DFT results

* MnAu2In in Pmmm: SevenNet-0 (machine-learned potential) volume 18 Å3/atom
* TaW6Co in P4/mmm: HSE12s volume 16 Å3/atom
* ZnCdMnNbO6 in P1, (100)-layered antiferromagnetic order: DFT-PBEsol volume 11 Å3/atom
* ScGaCl6 in C2: PET-MAD-S 1.6+D3(BJ) (machine-learned potential) volume 24 Å3/atom
* BaGa2B2O7 in R32: TM volume 16 Å3/atom; vs measured: BaGa2B2O7 (Cmcm): volume 12.36 Å³/atom (diffraction)
* AgAl2S4 in P-42m: HISS volume 22 Å3/atom
* CaCuGa6 in P4/mmm, at 5 GPa: BEEF-vdW volume 18 Å3/atom
* PtNiSi2 in Pm: DFT-PBEsol volume 13 Å3/atom
* ZnAlNSe in R3m: optPBE-vdW volume 16 Å3/atom
* C26H16O2 in P2_1/c, (010) in-plane biaxial strain of +2%: rVV10 volume 10 Å3/atom; vs measured: unstrained C26H16O2 (P21/c): volume 10.26 Å³/atom (296 K, diffraction)
* Bi8TeSe3S2 in Pm: r2SCAN+D3(BJ) volume 31 Å3/atom
* C4H5BrAtN3 in P-1: HSE06+D3 volume 15 Å3/atom